With PBEsol, we obtain for the (001) CrB-type TaB surface (film 9.4 angstroms in thickness) an electronic density of states near the Fermi level (within about 0.2 eV) of 0.281 states/eV per atom. With r2SCAN, we obtain for a neutral C monovacancy in rhombohedral HfZrC2 (hafnium zirconium carbide) (space group R-3m) (cell size N_atoms = 28) an electronic density of states near the Fermi level (within about 0.4 eV) of 0.164 states/eV per atom. With HSE06@PBE, we obtain for a (0001) thin film of AlN (aluminum nitride) (around 15 Å in thickness) a conduction band minimum below the vacuum level of 1.67 eV. Calculations on Al with PBE yield an electronic density of states near the Fermi level (within about 0.2 eV) of 0.410 states/eV per atom. Calculations on triclinic Cd3Ag2Hg10Te15 (cadmium silver mercury telluride) (space group P1) (pair in the close arrangement) with MACE-MPA-0 (machine-learned potential) (remark: doubtful: the cells may differ in a second way, such as a distortion that only some of them made, so their differences needn't come from the stated change) yield an E(pair) − E(isolated defects) of 0.279 eV. Calculations on the (100) face of tetragonal NaFeAs (sodium iron arsenide) (space group P4/nmm) (film 3.9 angstroms in thickness) with PBEsol (remark: doubtful) yield an average nearest-neighbour interatomic distance of 2.426 angstrom, a height difference between the highest and lowest nuclei in the film of 2.589 angstrom and a shortest interatomic distance d_min of 2.232 angstrom. With SevenNet-l3i5 (machine-learned potential), we obtain for a substitutional Hf impurity at the Zr site in rhombohedral ZrTiN2 (zirconium titanium nitride) (space group R-3m) (substituted fraction x = 1/7) a ΔE_sub of -0.29 eV. Calculations on Cd2ZnTe3 (space group Imm2) with r2SCAN+D3(BJ) (remark: doubtful: it includes the strain energy of another functional's geometry) yield an enthalpy of formation of -0.52 eV/atom. Calculations on monoclinic Ga2Al3As5 (gallium aluminum arsenide) (space group Cm) with PBEsol (remark: doubtful: it relaxed to a cell whose proportions differ from the given one's by over 8%) yield a volume per atom of 22.8 Å³/atom. Calculations on cubic Ba2TiNbO6 (barium titanium niobium oxide) (space group Fm-3m) with MACE-MPA-0 (machine-learned potential) yield an elastic-constant Debye temperature T_D of 520.1 K. Calculations on trigonal AgAlTe2 (silver aluminum telluride) (space group P3m1) with PET-MAD-S 1.6 (machine-learned potential) yield an enthalpy of formation of -0.33 eV/atom. Calculations on tetragonal RbHg4As3 (rubidium mercury arsenide) (space group P4/mmm) with HSE03 yield a theoretical electronic band gap of 0.00 eV. Calculations on the (001) face of orthorhombic CoB (cobalt boride) (space group Pnma) (film 5.8 angstroms in thickness) with LDA yield a work function φ of 5.30 eV. With r2SCAN, we obtain for the (100) face of VO2(B) (space group C2/m) (film 5.7 angstroms in thickness) an ionisation energy of 5.59 eV. Calculations on the (100) surface of SrCu2Sb2 (space group P4/nmm) (4.5 Å film) with r2SCAN yield an average nearest-neighbour interatomic distance of 2.670 angstrom, a height difference between the highest and lowest nuclei in the film of 2.958 angstrom and a shortest interatomic distance d_min of 2.548 angstrom. With HSE06@PBE, we obtain for monoclinic Ge4Si (space group C2/m) a theoretical smallest direct gap of 1.238 eV. Experiment gives Si0.2Ge0.8 (hexagonal (lonsdaleite, 2H) random alloy, P63/mmc) a band gap of 0.57 eV (nanostructure, 4 K, photoluminescence). Calculations on a substitutional P impurity at the C site in trigonal NbMo2CN2 (space group P3m1) (substituted fraction x = 1/4) with r2SCAN yield an electronic density of states near the Fermi level (within about 0.4 eV) of 0.335 states/eV per atom. Calculations on a neutral Sn monovacancy in trigonal BaCdSnH2 (barium cadmium tin hydride) (space group P3m1) (40-atom supercell, referenced to the pure elements) with PBEsol yield a formation energy of 2.28 eV. Calculations on hexagonal Tl2VCS (space group P-6m2) with PBEsol yield an electronic density of states near the Fermi level (within about 0.2 eV) of 0.587 states/eV per atom, a spin polarization ratio near the Fermi energy of 62.66 %, an arithmetic mean of the Voigt and Reuss shear moduli of 25.44 GPa, a Young's modulus (Voigt–Reuss–Hill average) of 69.00 GPa, an elastic modulus C11 of 125.4 GPa and an elastic modulus C12 of 77.36 GPa. With PBE, we obtain for the (110) orthorhombic Ni2GeSi surface (space group Pmm2) (film 4.6 angstroms in thickness) a work function φ of 4.75 eV. Calculations on the (010) surface of CaCd2C3N6 (space group C2/m) (5.3 Å film) with CHGNet 0.3.0 (machine-learned potential) yield a surface energy of 0.24 J/m². With PET-OMAD-S+D3(BJ) (machine-learned potential), we obtain for an atomically thin sheet of 3R-MoS2 (space group R3m) (number of layers: 3) a cleavage energy E_cl of 0.93 J/m². Calculations on the (110) tetragonal Li2GaPTe surface (space group P4/mmm) (film 10.2 angstroms in thickness) with PBE yield a surface energy of 0.24 J/m². Calculations on the (001) monoclinic CsSbO2 surface (space group C2/c) (film 4.7 angstroms in thickness) with LAK (remark: doubtful: it includes the strain energy of another functional's geometry) yield a surface energy of 0.27 J/m².